Compound; Symmetry; System; experiment; Theory; Remark; Result
CrB-type ZrSi; -; under uniaxial strain of +0.75% in the [100] direction; -; DFT (LDA); -; "N(E) within ~0.2 eV of E_F 0.261 states/eV per atom; ⟨v_F⟩ 4.940 10⁵ m/s; strain energy per atom 0.469 meV atom⁻¹; σ_uniaxial (tensile > 0) 1.296 GPa"
ordered YSc0.5Al0.5N2; No. 12; -; -; DFT-PBEsol; -; "Voigt–Reuss–Hill shear modulus 114.7 GPa; VRH-averaged elastic modulus E 286.0 GPa; Hill-averaged Poisson ratio 0.247; speed of sound (longitudinal, polycrystalline) 8.058 km s⁻¹; aggregate shear-wave velocity V_S 4.670 km s⁻¹"
Zr3Pt2NiGe3; P3m1; -; -; HSEsol+SOC; -; electron band mass 0.93 mₑ
FeIn2SnO6; R-3; spins ferromagnetic; -; DFT (r2SCAN); -; formation energy -1.61 eV per atom
Zr5Se4; I4/m; +1% uniaxial strain along [110]; -; PET-MAD-S 1.6 (machine-learned potential); -; mean atomic volume 22.5 A^3/atom
Ba6Zn5O15; No. 155; -; -; DFT (r2SCAN); doubtful: a missing or small moment may come from starting with too little spin, or none; N(E) within ~0.4 eV of E_F 1.050 states/eV per atom
B8P6SbAs; No. 38; under uniaxial strain of -1.2% in the [001] direction; -; PET-OMAD-S (machine-learned potential); -; "strain energy per atom 1.285 meV atom⁻¹; σ_uniaxial (tensile > 0) -2.732 GPa"
U2RuGa8; P4/mmm; +2.4% uniaxial strain along [001]; -; DFT-PBEsol; not the ground state; average lateral strain -0.771 %
ordered Sn1.5Si1.5Pb2; No. 44; -; -; DFT (r2SCAN); -; formation energy 0.26 eV per atom
PtPd2Ni6; No. 12; -; -; DFT (r2SCAN); -; mean atomic volume 12.2 A^3/atom
CsHI2; I4/mcm; -; -; DFT-PBEsol; -; Debye temperature derived from elastic moduli 101.1 K
ScTiRh2; No. 123; -; -; DFT (r2SCAN); -; formation energy -0.94 eV per atom
Ti2MnRh2CuGa2; No. 115; -; -; AM05; doubtful: it includes the strain energy of another functional's geometry; formation energy -0.62 eV per atom
Ba2IrPtSe6; No. 225; -; -; MS0; -; formation energy -0.67 eV per atom
Lu2GeBr2; P-3m1; -; -; PET-OMAD-S+D3(BJ) (machine-learned potential); -; lowest Γ-point phonon frequency excluding acoustic modes (imaginary reported as negative) 67.36 1/cm
FeRhPdGa; F-43m; -; -; PET-OMat-S (machine-learned potential); doubtful: the cell is unstable against strain in DFT; "C11 139.8 GPa; C12 181.2 GPa; C44 80.46 GPa"
UNi2B2C; No. 139; -; -; DFT-PBEsol; -; formation energy -0.40 eV per atom
AmOCl; No. 129; under uniaxial strain of +1.5% in the [110] direction; -; PBEsol+SOC; -; total magnetic moment per atom 1.89 Bohr magnetons per atom
Ta6FeP2; P-62m; -; -; DFT (r2SCAN); -; lowest Γ-point phonon frequency excluding acoustic modes (imaginary reported as negative) 45.40 1/cm
high quartz (SiO2); -; -; volume = 13.23 Å³/atom (diffraction); non-SCC DFTB (tight binding); -; mean atomic volume 13.0 A^3/atom
Ag3NbS2Se2; No. 35; -; -; DFT-PBEsol; -; "aggregate shear-wave velocity V_S 1.669 km s⁻¹; Debye temperature derived from elastic moduli 184.9 K"
TiGa7; No. 225; under biaxial strain of +1% in the (001) plane; -; DFT (r2SCAN); -; "N(E) within ~0.2 eV of E_F 0.507 states/eV per atom; strain energy per atom 1.414 meV atom⁻¹; average in-plane normal stress (+ tensile, − compressive) 1.212 GPa"
Co2CuAl4; No. 166; -; -; DFT-PBEsol; -; "C33 258.1 GPa; C44 77.46 GPa; Hill-averaged Poisson ratio 0.256; speed of sound (longitudinal, polycrystalline) 7.004 km s⁻¹; aggregate shear-wave velocity V_S 4.012 km s⁻¹; Debye temperature derived from elastic moduli 565.6 K"
MoVPt2S8; P2; on the lattice of MoVPt2Se8; -; rev-vdW-DF2; -; total magnetic moment per atom 0.08 Bohr magnetons per atom